{"formula": "C-type Lu2Si2O7", "case": "Ni(Si), 1 in 6", "expt.": "undoped Lu2Si2O7 (C2/m): optical gap 7.15 eV (10 K, exciton peak in synchrotron VUV luminescence excitation)", "xc": "r2SCAN+rVV10", "computed width of the largest electronic gap close to EF [eV]": 2.575, "computed occupied-unoccupied gap [eV]": 0.450}
{"formula": "Al2NP", "sg": "R3m", "case": "Sn(P), 1 in 7", "xc": "HSEsol", "remark": "doubtful: a hybrid seldom loses a moment, so this one has probably kept a false state from its start", "computed width of the largest electronic gap close to EF [eV]": 0.279, "computed occupied-unoccupied gap [eV]": 0.000, "total spin moment ms of the cell [Bohr magnetons]": 0.000, "max. atomic spin moment ms [Bohr magnetons]": 0.000}
{"formula": "wolframite InTaO4", "sg": "P2/c", "case": "Nb(In), 1 in 4", "xc": "HSE06", "computed width of the largest electronic gap close to EF [eV]": 3.528, "computed occupied-unoccupied gap [eV]": 1.450, "total spin moment ms of the cell [Bohr magnetons]": 2, "max. atomic spin moment ms [Bohr magnetons]": 1.476}
{"formula": "NaH2I", "sg": "P2_1/m", "xc": "HSE06+D3(BJ)", "computed width of the largest electronic gap close to EF [eV]": 5.555, "computed occupied-unoccupied gap [eV]": 5.555}